First-principles data

Experimentally, ZnS (R3m) has a = 3.82, c = 37.44 Å (12R, hexagonal axes). We ran DFT (PBE) on zinc monosulfide (ZnS) in R3m, #160 and found that its cell parameter a is 3.847 angstrom and its lattice parameter c is 37.77 angstrom.

We ran DFT (PBE) on a nanosheet of indium(II) sulfide (InS) and found that its cell parameter a is 3.909 angstrom, its unit-cell parameter b is 6.767 angstrom, its avg. NN distance rNN is 2.546 angstrom, its thickness t measured between outermost atomic centres is 5.179 angstrom and its mean interatomic distance between sulfur and its 3 nearest neighbouring atoms is 2.546 angstrom.

In experiments on LaAs (Fm-3m), a = 6.14 Å (rock salt). When rock-salt lanthanum monoarsenide in Fm-3m, #225 is calculated with DFT (PBE), the cell parameter a is 6.193 angstrom, the mass density is 5.979 g/cm^3, the avg. NN distance rNN is 3.097 angstrom and the mean interatomic distance between arsenic and its 6 nearest neighbouring atoms is 3.097 angstrom.

In the lab, In2S3 (R-3c) shows a = 6.561, c = 17.57 Å (diffraction). In the lab, In2S3 (β, I41/amd) shows a density of 4.63 g/cm³ (300 K). We ran DFT (PBEsol) on epsilon-diindium trisulfide and found that its cell parameter a is 6.566 angstrom, its lattice parameter c is 17.58 angstrom, its mass density is 4.946 g/cm^3, its avg. NN distance rNN is 2.554 angstrom and its shortest interatomic distance is 2.554 angstrom.

We ran DFT (r2SCAN) on Si substituting for Ga (next to 2 Ga and 10 Pt) in Pt5Ga3 in Cmmm (1 in 12) and found that its cell parameter a is 7.560 angstrom, its unit-cell parameter b is 7.998 angstrom, its lattice parameter c is 3.968 angstrom, its doped-site bond distance d_avg, averaged over the 12 nearest neighbours is 2.766 angstrom and its relative variation of the volume per atom is 0.632 %.

Experiment gives InN (P63mc) a = 3.54, c = 5.704 Å (hexagonal). We ran DFT (PBEsol) on hexagonal indium mononitride and found that its cell parameter a is 3.539 angstrom and its lattice parameter c is 5.716 angstrom.

Measurements on unstrained TlBiSe2 (rhombohedral, R-3m) find a = 4.24, c = 22.33 Å (hexagonal axes). When thallium bismuth diselenide (TlBiSe2) in R-3m, #166 (+1.2% biaxial strain in the (0001) plane, indexed on the ordered cell) is calculated with DFT (PBEsol), the cell parameter a is 4.291 angstrom and the lattice parameter c is 21.77 angstrom.

When PtPdSi in F-43m is calculated with DFT (PBE), the cell parameter a is 5.730 angstrom.

We ran DFT (PBE) on Ta3CN2 in Amm2 and found that its cell parameter a is 2.937 angstrom, its unit-cell parameter b is 9.232 angstrom, its lattice parameter c is 5.220 angstrom, its mass density is 13.68 g/cm^3, its avg. NN distance rNN is 2.103 angstrom and its shortest interatomic distance is 2.049 angstrom.

When CuZnAl4 in I422 is calculated with DFT (PBE), the cell parameter a is 6.178 angstrom, the lattice parameter c is 4.926 angstrom, the mass density is 4.184 g/cm^3, the avg. NN distance rNN is 2.583 angstrom and the shortest interatomic distance is 2.463 angstrom.

When a (111)-oriented film of gold (Au) (approximately 13 Å thick) is calculated with DFT (PBEsol), the cell parameter a is 4.582 angstrom, the avg. NN distance rNN is 2.736 angstrom and the thickness t measured between outermost atomic centres is 11.72 angstrom.

When Hf-site Sc (ScHf) in Ba2HfO6Zr in P4/mmm, #123 (1 of 4 replaced) is calculated with DFT (r2SCAN), the cell parameter a is 4.194 angstrom, the lattice parameter c is 8.385 angstrom, the doped-site bond distance d_avg, averaged over the 6 nearest neighbours is 2.118 angstrom and the relative variation of the volume per atom is 0.174 %.